Calculated properties

Q: What does HISS give for orthorhombic BaCr$_2$O$_5$ (space group Pmmn, no. 59) (+4.5% uniaxial strain along [001], other dimensions held) (remark: doubtful: the result may have an error that comes from the set-up or the analysis)?
A: The largest spin moment on one atom is 1.667 μB.

Q: What does PBE+U give for tetragonal Cs$_2$KNi$_2$F$_7$ (space group I4/mmm, no. 139)?
A: The largest spin moment on one atom is 1.830 μB.

Task: estimate the HSE06 result for monoclinic V$_4$Mn$_5$O$_{12}$ (space group C2/c, no. 15).
Answer: largest spin moment on one atom 4.233 μB

Q: What does mBJ give for monoclinic CuGeF$_4$ (space group C2/c, no. 15) (at 9 GPa)?
A: The largest spin moment on one atom is 0.857 μB.

Q: What does PBEsol+U give for Ni2GeO4 (space group Fd-3m) (+3% uniaxial strain along [110])?
A: The largest spin moment on one atom is 1.733 μB.
As measured, unstrained Ni2GeO4 (spinel, Fd-3m) has an ordered moment of 2.2 μB (for Ni, neutron diffraction).

Task: estimate the PBEsol+SOC result for CaMnSb2 (space group P4/nmm).
Answer: largest spin moment on one atom 3.693 μB and largest orbital moment on one atom, in size 0.043 μB

Task: estimate the PBEsol result for Mn2Cl2BrI (space group Cm) (spins 120° spiral).
Answer: largest spin moment on one atom 4.508 μB and energy relative to the parallel start -19.17 meV per Mn atom

Task: estimate the LDA result for NiTa2O6 (space group Cmmm) (remark: not the ground state).
Answer: largest spin moment on one atom 1.506 μB
In experiments on NiTa2O6 (P42/mnm), the ordered moment is 1.6 μB (for Ni, 1.5 K, neutron powder diffraction).